CoAu3AgCd3 (P4mm), -2.4% uniaxial strain along [001] | DFT (PBEsol) | density of states within about 0.2 eV of the Fermi level 0.567 states/eV per atom | spin polarisation near the Fermi level -47.76 % | largest spin moment on one atom 1.540 μB
MoS4Ta (P-6m2, No. 187) | PET-OMat-S (machine-learned potential) (remark: doubtful: it includes the strain energy of another functional's geometry) | formation energy -0.95 eV per atom
CuMn2S4Sc (P4/mmm, No. 123) | DFT (PBEsol) | magnetic moment 0.32 μB per atom
Hg7S6Se (Imm2, No. 44) | Stillinger-Weber (force field) | lowest optical phonon at the zone centre (negative if imaginary) 32.74 cm⁻¹
As2OsZn (R3m, No. 160) | DFT (PBEsol) | volume 21.2 Å³ per atom
ordered Ga0.5Al0.5As (Pmn2_1, No. 31) | PBE+D3(BJ) | calculated smallest direct gap 0.935 eV
NbVO5 (Cm), +3% biaxial strain in the (001) plane, other dimensions held | DFT (PBE) | calculated band gap 1.66 eV
CHfNNb (P3m1, No. 156) | PET-MAD-S 1.6 (machine-learned potential) | formation energy -1.25 eV per atom
TaWTe4 (P-6m2) | DFT (PBEsol) | density of states within about 0.2 eV of the Fermi level 0.536 states/eV per atom
HfPtSi2 (Pmc2_1, No. 26), biaxial ε_∥ = -2.4%, (010) plane | DFT-LDA (remark: doubtful: it relaxed to a cell whose proportions differ from the given one's by over 8%) | density of states within about 0.2 eV of the Fermi level 0.446 states/eV per atom | energy relative to the unstrained cell 11.52 meV/atom | mean in-plane stress, positive in tension -5.251 GPa
NbMo3N4 (P-6m2), -0.5% biaxial strain in the (0001) plane | DFT (PBE) | volume 10.2 Å³ per atom
O4SiZr (P2, No. 3) | MACE-MPA-0 (machine-learned potential) | formation energy -3.04 eV per atom; vs experiment: O4SiZr (I41/amd): formation enthalpy = -2024 kJ/mol (298 K, NIST-JANAF thermochemical tables)
ordered Zr0.5Ti0.5O2 (P2_1/m, No. 11), at p = 9 GPa | r2SCAN meta-GGA | longest distance from Ti to its first shell of neighbours 2.017 Å | change in volume -9.685 %
CaP2Zn2 (P-3m1, No. 164) | PET-MAD-S 1.6 (machine-learned potential) | volume 19.0 Å³ per atom; vs experiment: volume = 19.31 Å³/atom (diffraction)
Se4TaV (P-6m2, No. 187), biaxial ε_∥ = -1.6%, (0001) plane | DFT (PBEsol) | density of states within about 0.2 eV of the Fermi level 0.645 states/eV per atom | spin polarisation near the Fermi level -16.98 % | largest spin moment on one atom 1.007 μB
SeTe2Zn3 (C2/m, No. 12) | PET-MAD-S 1.6 (machine-learned potential) (remark: without LO-TO splitting) | highest zone-center phonon 177 cm⁻¹
N2TaV (P3m1, No. 156) | SevenNet-0 (machine-learned potential) | formation energy -0.96 eV per atom
GeSb2Te4 (R3m, No. 160) | r²SCAN+rVV10 | volume 31.3 Å³ per atom
SnCuO2 (P4mm) | PBE+D3(BJ) | density 5.811 g/cm³ | mean distance to the nearest neighbour 2.031 Å | lattice constant a 3.846 Å | lattice constant c 4.138 Å | mean distance from the Cu site to its 4 nearest neighbours 1.954 Å
Ba2CdH8Sn (P4mm, No. 99) | PBE+D3(BJ) | formation energy -0.17 eV per atom
Ba3Hf2O9Pb (P4/mmm, No. 123) | r2SCAN meta-GGA (remark: without LO-TO splitting) | highest zone-center phonon 727 cm⁻¹
GaSb, biaxial ε_∥ = +2%, (001) plane | DFT (PBEsol) (remark: without LO-TO splitting) | highest zone-center phonon 217 cm⁻¹; vs experiment: unstrained GaSb (zinc blende, F-43m): highest zone-centre phonon = 225.6 cm⁻¹ (Raman scattering)
ordered In0.25Ga0.25Al0.5P (P3m1, No. 156) | DFT (PBEsol) | volume 21.5 Å³ per atom
Hf2O16Si4SnZr (Immm, No. 71), biaxial ε_∥ = -1.2%, (001) plane | DFT (PBE) | calculated smallest direct gap 2.212 eV